First-principles data

Within r2SCAN, for the best-conducting or the mean polarisation, Sc$_{18}$CO$_{6}$N$_{11}$ in Pmm2 is found to have a lowest plasmon excitation energy (polarization-averaged or polarized along the best-conducting direction) of 1.88 eV.
Within r2SCAN+rVV10, Sr$_{6}$CoAl$_{2}$Ta$_{3}$O$_{18}$ in Immm is found to have a density of 6.97 g/cm³, a formation energy with respect to competing phases of -1 meV/atom and a cohesive energy (E$_{coh}$) of 6.61 eV/atom.
Cd$_{4}$Sb$_{3}$As in P2$_{1}$ (temperature: 600, bands: hse06, carriers: holes, doping: 19) was studied in strained cells' stresses (r2SCAN+rVV10), where its longitudinal elastic constant supplied to AMSET equals 82 GPa.
Within r2SCAN+rVV10, rock-salt YSb in Fm-3m is found to have a magnetic moment per atom of 0.0 Bohr magnetons per atom.
Mg$_{2}$Ga$_{2}$(CN$_{2}$)$_{5}$ in P1 was studied in r2SCANh, where its ion-clamped dielectric constant equals 3.15, its lowest optical phonon frequency ω$_{opt}$(Γ) equals 59 cm⁻¹ and its highest phonon frequency at Γ with the non-analytical term correction equals 2297 cm⁻¹.
Within r²SCAN, Pd$_{3}$As$_{2}$Se in P6$_{3}$/mmc is found to have a compression modulus of 128 GPa.
LuCu$_{2}$InTe$_{4}$ in I-4 (temperature: 600, bands: hse06, carriers: holes, doping: 19) was studied in strained cells' levels (r2SCAN, without spin-orbit coupling), where its hole deformation potential Ξ$_{h}$ equals 0.9 eV.
BaAl$_{2}$Ge$_{2}$ in I4/mmm was studied in r²SCAN, where its magnetic moment per atom equals 0.0 Bohr magnetons per atom.
AgCu$_{2}$TaSe$_{4}$ in P-42m (temperature: 600, bands: hse06, carriers: holes, doping: 19) was studied in AMSET without the carriers' screening of phonons (r2SCAN's bands fitted to HSE06's, with spin-orbit coupling), where its μ$_{p}$ at 600 K from AMSET equals 50 cm² V⁻¹ s⁻¹, its AMSET hole mobility along the second-best axis at 600 K equals 38 cm² V⁻¹ s⁻¹, its polar optical phonon (POP) fraction of intrinsic hole scattering at 600 K equals 87 %, its hole POP scattering rate at 600 K (undoped crystal) equals 35.8 per ps, its hole mobility at p = 10¹⁹ cm⁻³ and 600 K (AMSET) equals 26 cm² V⁻¹ s⁻¹ and its hole conductivity σ$_{p}$ from AMSET (10¹⁹ holes/cm³, 600 K) equals 41 S/cm.
the (10-11) tr3-CaSi$_{2}$ surface was studied in r2SCAN+rVV10, where its work function equals 4.2 eV.
Cs$_{2}$BiVO$_{6}$ in Pnma was studied in HSE, where its calculated E$_{g}$ equals 2.7 eV.
Bi$_{2}$TeSe in R-3m was studied in G0W0 from r2SCAN, where its G0W0 quasiparticle lifetime of electrons 2 eV above the Fermi level equals 4.7 fs, its electron λ$_{inel}$ (2 eV, G₀W₀) equals 5.7 nm, its electron λ$_{inel}$ (5 eV, G₀W₀) equals 2.7 nm, its τ$_{h}$ at 2 eV (G₀W₀) equals 15.4 fs and its hole IMFP at 2 eV (G0W0) equals 10.1 nm.
Within r²SCAN, CaF2-type NiSi$_{2}$ is found to have a density of 4.89 g/cm³, a formation energy with respect to competing phases of -29 meV/atom, a cohesive energy (E$_{coh}$) of 5.01 eV/atom and a density of states at the Fermi level of 0.27 per eV per atom. When it is measured, the density is 4.803 g/cm³ (cubic).
SnNb$_{2}$O$_{4}$ in R3m was studied in r2SCAN+rVV10, where its density equals 5.89 g/cm³, its formation energy with respect to competing phases equals 229 meV/atom, its cohesive energy (E$_{coh}$) equals 6.26 eV/atom and its density of states at the Fermi level equals 0.13 per eV per atom.
Within r2SCANh, Au$_{2}$S in Pn-3m is found to have a calculated minimum vertical gap between the valence and conduction bands of 2.96 eV, a density of 9.62 g/cm³ and a formation energy with respect to competing phases of -59 meV/atom. When it is measured, the density is 11 g/cm³ (cubic, 298 K).
Li$_{2}$Ga in Cmcm was studied in r²SCAN, where its atomic volume equals 15 Å^3/atom. In the lab, Li2Ga (Cmcm) shows a volume of 15.83 Å³/atom (diffraction).
Ga$_{2}$AlAs$_{3}$ in P3m1 was studied in HSEsol, where its static dielectric constant equals 12.
Within r2SCAN+U, Ni$_{2}$SiO$_{4}$ olivine is found to have a compression modulus of 162 GPa. In experiments on Ni2SiO4 (Pnma), the bulk modulus is 165.3 GPa (olivine, single crystal, 298 K, adiabatic, Hill average of single-crystal constants, Brillouin scattering).
the (111) Li$_{2}$NiSn surface in F-43m (spin polarization neglected) was studied in r²SCAN, where its surface energy per unit area equals 0.8 J m⁻².
Si$_{7}$Se$_{2}$ in I-4m2 was studied in HSE, where its calculated minimum vertical gap between the valence and conduction bands equals 0.80 eV and its calculated SOC-corrected band gap equals 0.77 eV.
Within r²SCAN, the (11-20) surface of CsFeF6 in R-3 is found to have a surface energy per unit area of 0.1 J m⁻².
The (102) surface of TlNbI3BrCl2 in P1 was studied in r2SCAN+rVV10, where its surface energy per unit area equals 0.2 J m⁻².
NaScTi$_{2}$O$_{6}$ in R3 was studied in PBE0, where its static dielectric constant equals 22.
Y$_{3}$BiOF$_{10}$ in Pm was studied in r²SCAN, where its atomic volume equals 13 Å^3/atom.